Compound; Space group; Case; Theory; Result; observed
orthorhombic Ga₂CuHf; Cmcm, no. 63; -; r2SCAN; "lattice constant a 3.977 angstrom; b lattice parameter 9.897 angstrom; lattice parameter c 6.358 angstrom; density 10.12 g/cm^3; mean nearest-neighbor separation 2.583 angstrom; d_min(Ga–first shell) 2.507 angstrom"; -
orthorhombic Sn₃Zn₆In₂Sr₄Ge₅; Fmm2, no. 42; biaxially strained by -0.75% in the (001) plane; r2SCAN; "lattice constant a 9.096 angstrom; b lattice parameter 9.202 angstrom; lattice parameter c 21.86 angstrom; density 6.142 g/cm^3; mean nearest-neighbor separation 2.770 angstrom; d_min(Zn–first shell) 2.465 angstrom"; -
monoclinic Sr₂Sb₂O₂Se₃; C2/m, no. 12; -; HSE06; "lattice constant a 13.44 angstrom; b lattice parameter 4.022 angstrom; lattice parameter c 9.611 angstrom; density 5.296 g/cm^3; mean nearest-neighbor separation 2.371 angstrom; ∠(a, c) of the conventional cell 123.9 deg"; -
cubic MnUBa₂O₆; Fm3̄m, no. 225; -; PBEsol; "lattice constant a 8.355 angstrom; density 7.556 g/cm^3; mean nearest-neighbor separation 2.259 angstrom"; a = 8.52 Å ((NH4)3FeF6 type)
C14H22Cl2Cu2N4O2; P-1; at 6 GPa; r2SCAN+D3(BJ); "lattice constant a 3.592 angstrom; b lattice parameter 7.984 angstrom; lattice parameter c 12.33 angstrom; density 2.288 g/cm^3; mean nearest-neighbor separation 1.225 angstrom; d_min(N–first shell) 1.337 angstrom"; -
orthorhombic PdNa₂Se₂; Cmc2₁, no. 36; -; PBEsol; "lattice constant a 3.694 angstrom; b lattice parameter 10.68 angstrom; lattice parameter c 11.24 angstrom; density 4.645 g/cm^3; mean nearest-neighbor separation 2.660 angstrom"; -
Zn2Hg2SeTe3; Cm; -; r2SCAN; "lattice constant a 7.649 angstrom; b lattice parameter 4.415 angstrom; lattice parameter c 14.65 angstrom; density 6.774 g/cm^3; mean nearest-neighbor separation 2.629 angstrom; ∠(a, c) of the conventional cell 100.0 deg"; -
SeS; P1; at 3 GPa; HSE06+D3; "lattice constant a 4.082 angstrom; b lattice parameter 4.148 angstrom; lattice parameter c 9.280 angstrom; density 3.991 g/cm^3; mean nearest-neighbor separation 2.152 angstrom; d_min(Se–first shell) 2.208 angstrom"; SeS (phase not stated) at ambient pressure: density 3.29 g/cm³
monoclinic CdSnMg₂Se₄; C2/m, no. 12; -; PBEsol; "lattice constant a 13.30 angstrom; b lattice parameter 3.989 angstrom; lattice parameter c 6.865 angstrom; density 5.513 g/cm^3; mean nearest-neighbor separation 2.771 angstrom; ∠(a, c) of the conventional cell 99.86 deg"; -
tetragonal AgH₄WNS₄; I4̄, no. 82; -; HSE06+D3; "lattice constant a 7.973 angstrom; lattice parameter c 5.870 angstrom; density 3.898 g/cm^3; mean nearest-neighbor separation 1.697 angstrom"; a = 7.971, c = 5.839 Å (powder diffraction)
W2N3I3; Pm; -; r2SCAN+rVV10; "lattice constant a 4.907 angstrom; b lattice parameter 3.129 angstrom; lattice parameter c 12.38 angstrom; density 6.912 g/cm^3; mean nearest-neighbor separation 2.309 angstrom; ∠(a, c) of the conventional cell 92.99 deg"; -
monoclinic AlLaSe₂; Cm, no. 8; -; HSE06; "lattice constant a 8.416 angstrom; b lattice parameter 8.464 angstrom; lattice parameter c 5.944 angstrom; density 5.435 g/cm^3; mean nearest-neighbor separation 2.628 angstrom; ∠(a, c) of the conventional cell 110.8 deg"; -
GaB4As3PSb; P1; +1% biaxial strain in the (100) plane; r2SCAN; "lattice constant a 5.019 angstrom; b lattice parameter 6.165 angstrom; lattice parameter c 6.178 angstrom; density 5.124 g/cm^3; mean nearest-neighbor separation 2.100 angstrom; d_min(Sb–first shell) 2.292 angstrom"; -
rhombohedral Ag₂O; R3̄m, no. 166; biaxially strained by +3.6% in the (0001) plane; r2SCAN; "lattice constant a 3.259 angstrom; lattice parameter c 28.72 angstrom; density 8.737 g/cm^3; mean nearest-neighbor separation 2.317 angstrom; d_min(O–first shell) 2.296 angstrom; longest center-to-vertex distance in the O coordination polyhedron 2.360 angstrom"; unstrained Ag2O (Pn-3m): density 7.1 g/cm³ (293 to 298 K)
orthorhombic NiNbSi₃; Cmmm, no. 65; -; r2SCAN; "lattice constant a 3.826 angstrom; b lattice parameter 20.20 angstrom; lattice parameter c 3.683 angstrom; density 5.503 g/cm^3; mean nearest-neighbor separation 2.276 angstrom; d_min(Nb–first shell) 2.714 angstrom"; -
trigonal Nb₂SSeTe₂; P3m1, no. 156; ordered P3m1 structure with 31% unlike-atom pairs; r2SCAN+D3(BJ); "lattice constant a 3.536 angstrom; lattice parameter c 13.29 angstrom; density 6.371 g/cm^3; mean nearest-neighbor separation 2.621 angstrom"; -